1. monoclinic Cs2GeSe3 (C2/m): MACE-MPA-0+D3(BJ) (machine-learned potential) volume 37.5 Å³ per atom
2. norsethite BaMgC2O6 (R-3c), P = 4 GPa: DFT (PBE) change in volume -5.476 %
3. Li8PbO6 (R-3), -3% biaxial strain in the (11-20) plane: DFT (PBEsol) lattice constant c 15.18 Å, density 4.466 g/cm³, mean distance to the nearest neighbour 1.909 Å, shortest distance from O to its first shell of neighbours 1.835 Å, longest distance from O to its first shell of neighbours 2.226 Å, strain normal to the (11-20) plane 2.474 %; vs measured: unstrained Li8PbO6 (R-3): a = 5.543, c = 15.63 Å (diffraction)
4. trigonal TaWS2Se2 (P3m1), biaxial ε_∥ = +3%, (0001) plane: PBE+D3(BJ) density of states within about 0.2 eV of the Fermi level 0.434 states/eV per atom, energy relative to the unstrained cell 25.02 meV/atom, mean in-plane stress, positive in tension 6.696 GPa
5. cubic Ni3Pd (Fm-3m): DFT (PBE) density of states within about 0.2 eV of the Fermi level 1.623 states/eV per atom, mean Fermi velocity 2.198 10⁵ m/s, spin polarisation near the Fermi level -74.75 %, largest spin moment on one atom 0.737 μB
6. tetragonal GdCoAgB2 (I-4m2): rSCAN magnetic moment 1.69 μB per atom
7. monoclinic GaAlAsP (Cm), +3% axial strain in the [100] direction: DFT (LDA) (remark: doubtful: the result may owe much to the strain of another method's geometry) theoretical smallest direct gap 1.174 eV
8. Ba2F2ClI (P4mm), -1% uniaxial strain along [110]: DFT (PBEsol) lattice constant a 4.385 Å, lattice constant c 8.139 Å, density 5.040 g/cm³, mean distance to the nearest neighbour 2.859 Å, shortest distance from I to its first shell of neighbours 3.515 Å, longest distance from I to its first shell of neighbours 4.585 Å